B2 CoFe in Pm-3m, (110) surface, 6.0 Å film; PBEsol; WF 5.01 eV
WMoTe$_4$ in Pm, two-dimensional crystal, 1-layer; PBE; WF 4.42 eV
TlGaSSe in P3m1, sheet, 4 layers; PBEsol+D3 (remark: doubtful); WF 4.49 eV
LiTiO$_2$, (001)-oriented film, about 8 Å thick, with indium in place of the outermost titanium; WC; WF 3.49 eV
hexagonal graphite (C), two-dimensional crystal, number of layers: 2; r2SCAN+rVV10 (remark: doubtful); WF 4.32 eV [lab value: C (graphene, P63/mmc): work function = 4.5 eV (monolayer, UPS)]
IrCuAl$_4$ in I422, (100) facet, 6.0 Å thick film; PBEsol; WF 4.33 eV
GaP, (110) film, about 10 Å thick, with N for the outermost P; PBE (remark: doubtful); WF 4.90 eV
MnTe$_2$, (001)-oriented film, about 8 Å thick, with tin in place of the outermost manganese; LDA; WF 5.30 eV